CuCdO2 (P3m1, trigonal)
functional: DFT (LDA)
DOS near E_F (about ±0.2 eV): 0.733 states/eV per atom
average band velocity magnitude at E_F: 1.920 10⁵ m/s

ScInN2 (P4/mmm), +1% uniaxial strain along [110], other dimensions held
functional: DFT-r2SCAN
m_e*: 0.13 mₑ

MnRh (Pm-3m)
functional: DFT (LDA)
remark: doubtful
average band velocity magnitude at E_F: 4.023 10⁵ m/s

Al8Se5S3 (Pm, monoclinic), +1.6% biaxial strain parallel to (001)
functional: PET-OMat-S+D3(BJ) (machine-learned potential)
E_strained − E_unstrained: 4.250 meV per atom
half-trace of the in-plane stress tensor (compression negative): 1.780 GPa

iron selenide (FeSe) (P6_3mc, hexagonal)
functional: DFT-PBE
remark: not the ground state
compression modulus: 40 GPa
experiment: FeSe (tetragonal, P4/nmm): bulk modulus 30 GPa (high-pressure X-ray diffraction)

Ga2SeS, free-standing 2D crystal
functional: DFT-r2SCAN
lowest q = 0 optical phonon frequency ν_opt (minus sign if imaginary): 64.75 cm⁻¹

CoCu (P6_3/mmc, hexagonal), ε = +1.6% along [1-100], all other strain components zero
functional: DFT-PBEsol
net magnetic moment μ: 0.8 μB/atom

CuAu-I-type NiMn
functional: DFT-PBEsol
net magnetic moment μ: 2.2 μB/atom

TiMo (Cmmm)
functional: EAM (force field)
remark: doubtful: it relaxed to a cell whose proportions differ from the given one's by over 8%; without LO-TO splitting
highest-frequency Γ mode without LO–TO splitting: 294 cm⁻¹

SrAl2TiO6 (R32, rhombohedral)
functional: PW91
orientationally averaged effective hole mass (harmonic average): 1.379 mₑ

HfZrTa2O8 (Pm, monoclinic), ε_[100] = -3%, uniaxial
functional: DFT-PBEsol
average volume per atom: 11 Å³ per atom

NiGe (P63/mmc)
functional: RPBE
remark: doubtful: it includes the strain energy of another functional's geometry
E_f: -0.2 eV per atom

NbSiC2 (P63mc), at 5 GPa
functional: optB88-vdW
average volume per atom: 12 Å³ per atom

Mg3PbF8 (Cmmm, orthorhombic)
functional: PET-MAD-S 1.6 (machine-learned potential)
average volume per atom: 12 Å³ per atom

A15 V3Pb (Pm-3n)
functional: DFT-r2SCAN
average volume per atom: 16 Å³ per atom
experiment: volume 15.04 Å³/atom (diffraction)

M-type LuTaO4 (C2/c)
functional: DFT-PBE
computed bandgap: 4.0 eV